Computed values

Ta2WVTe8 (P3m1) / r2SCAN+rVV10 / ρ 8.334 g/cm³ / ⟨d_NN⟩ 2.759 Å / cell length a 3.636 Å / unit-cell edge length c 28.15 Å / average of the 3 shortest interatomic distances from the Te site 2.760 Å
Ba2PH (P4/nmm) / hybrid DFT (HSE06) / ρ 4.646 g/cm³ / ⟨d_NN⟩ 2.726 Å / cell length a 4.917 Å / unit-cell edge length c 9.068 Å / average of the 14 shortest interatomic distances from the P site 3.581 Å
LaAlTiO5 (C2/c) / DFT (r2SCAN) / ρ 4.876 g/cm³ / ⟨d_NN⟩ 1.883 Å / cell length a 6.817 Å / lattice parameter b 8.977 Å / unit-cell edge length c 7.088 Å / lattice angle β of the conventional cell 112.7 degrees
cubic Na3SbSe4 / DFT (PBEsol) / ρ 4.133 g/cm³ / ⟨d_NN⟩ 2.708 Å / cell length a 7.412 Å / first-shell ⟨d⟩ at the Se site 2.505 Å [expt.: a = 7.48 Å (powder XRD)]